optB88-vdW predicts that GeBiSbTe4 in R3m (remark: doubtful: it includes the strain energy of another functional's geometry) has an E<sub>form</sub> of -0.15 eV per atom. PBEsol predicts that a Sr<sub>Th</sub> center in ThSc<sub>3</sub>As<sub>4</sub> in #221 (substituted fraction x = 1/4) has a substitutional energy of 0.92 eV. PBEsol predicts that the (110) surface of zinc-blende CdTe in F-43m (4.6 Å film) has a mean distance to the closest neighbouring atom of 2.745 angstrom, a film thickness (nucleus to nucleus) of 2.827 angstrom and a min. internuclear distance of 2.745 angstrom. MACE-MPA-0 (machine-learned potential) gives Hf<sub>3</sub>Co<sub>3</sub>Ge<sub>2</sub>Si in #174 a Hill-averaged shear modulus G<sub>H</sub> of 86.37 GPa, a Hill Young's modulus E<sub>H</sub> of 222.4 GPa, a C<sub>11</sub> of 258.1 GPa, a C<sub>12</sub> of 111.9 GPa, a C<sub>13</sub> of 142.8 GPa and a C<sub>33</sub> of 261.7 GPa. PBE predicts that the (1 0 0) surface of NbSiAs in #129 (d<sub>slab</sub> = 13.9 Å) has an electronic DOS in a window of about ±0.2 eV centered on the Fermi energy of 0.368 states/eV per atom. r2SCAN gives Al substituting for Si in YScSi2O7 in C2 (1 in 6) a unit-cell parameter a of 6.659 angstrom, a b of 8.794 angstrom, a lattice constant c of 4.742 angstrom, a mean dopant–neighbour distance over the 4 closest atoms of 1.746 angstrom and a change in average atomic volume of 1.646 %. PBE predicts that a (100) film of magnesium metasilicate (slab thickness of about 12 Å, indexed in the ordered cell, O atoms nearest the surface replaced with Se) has a calculated band gap of 0.79 eV. LDA predicts that a neutral Mg vacancy (site 1 of 2) in Mg4MnO5 in R-3m (40-atom cell) (remark: doubtful: the moment doesn't fit the electron count, so bands are partly filled on this k-mesh) has a net μ<sub>spin</sub> per cell of 17.83 Bohr magnetons and a largest local magnetic moment (spin contribution) of 4.358 Bohr magnetons. RPBE gives a neutral Vac<sub>As</sub> center (site 1 of 2) in Al<sub>3</sub>PAs<sub>2</sub> in #156 (54-site supercell) a calculated E<sub>LUMO</sub> − E<sub>HOMO</sub> of 0.000 eV. PBE gives a Mg<sub>Li</sub> center (next to 6 Li, 3 P and 3 Sb) in Li<sub>3</sub>LaPSb in #156 (16.7% Mg doping) a calculated E<sub>LUMO</sub> − E<sub>HOMO</sub> of 0.000 eV. PBEsol gives the (0 1 0) surface of GeSi<sub>2</sub>N<sub>4</sub> in #11 (d<sub>slab</sub> = 7.4 Å) an IP of 5.83 eV. r2SCAN predicts that the (0 1 0) surface of V<sub>2</sub>HfTa<sub>2</sub>C<sub>5</sub> in #71 (d<sub>slab</sub> = 4.4 Å) (remark: doubtful: it includes the strain energy of another functional's geometry) has a surface energy of 1.61 J m⁻². PBE gives vanadium on the Hg site in cinnabar-type mercuric telluride (substituted fraction x = 1/12) (remark: doubtful) a lattice constant c of 10.67 angstrom and a change in average atomic volume of -1.942 %. PBEsol gives the (010) surface of HfTiC in Cmmm (3.8 Å film) an electronic DOS in a window of about ±0.2 eV centered on the Fermi energy of 1.101 states/eV per atom. MACE-MPA-0 (machine-learned potential) gives TaMo<sub>2</sub> in #63 an E<sub>form</sub> of -0.16 eV per atom. HSEsol gives a Ti<sub>Bi</sub> center in a sheet of bismuth tribromide (12.5% Ti doping) (remark: doubtful) a calculated maximum bandgap in the neighbourhood of the Fermi energy of 2.488 eV. In experiments on SnO (P4/nmm), the ionisation energy is 4.65 eV (film, p-type, measured in air, photoelectron spectroscopy in air). vdW-DF gives a sheet of alpha-stannous oxide (2 layers thick) an IP of 4.58 eV. PBE gives ordered Cd<sub>1.5</sub>Zn<sub>0.5</sub>MnO<sub>3</sub> in #8 an E<sub>form</sub> of -1.18 eV per atom. PBEsol predicts that a neutral N vacancy (site 8 of 8) in GeSi5N8 in Pm (28-atom cell) (remark: doubtful) has a net μ<sub>spin</sub> per cell of 0.499 Bohr magnetons and a largest local magnetic moment (spin contribution) of 0.074 Bohr magnetons. PBEsol predicts that a neutral Sn<sub>S</sub> center in a sheet of tin(IV) sulfide (36-site supercell) (remark: doubtful) has an electron affinity (EA) of 5.37 eV. As measured, CsCdBr3 (P63/mmc) has an optical gap of 4.1 eV (experimental value quoted from earlier work). PBEsol gives CsCdBr3 in P63/mmc a calculated band gap of 2.82 eV. PBE predicts that the (1 0 0) surface of Ru<sub>2</sub>NiSi<sub>6</sub> in #71 (d<sub>slab</sub> = 3.9 Å) has a surface energy of 1.21 J m⁻². PBE gives MoVS4 in P-6m2 an electronic DOS in a window of about ±0.4 eV centered on the Fermi energy of 0.289 states/eV per atom, a spin polarization near E<sub>F</sub> of -20.01 % and a largest local magnetic moment (spin contribution) of 0.676 Bohr magnetons. PBE+D3(BJ) predicts that a sheet of Pt<sub>3</sub>SSe<sub>2</sub>Te<sub>3</sub> in #156 (2 layers thick) (remark: doubtful) has an electronic DOS in a window of about ±0.2 eV centered on the Fermi energy of 0.299 states/eV per atom.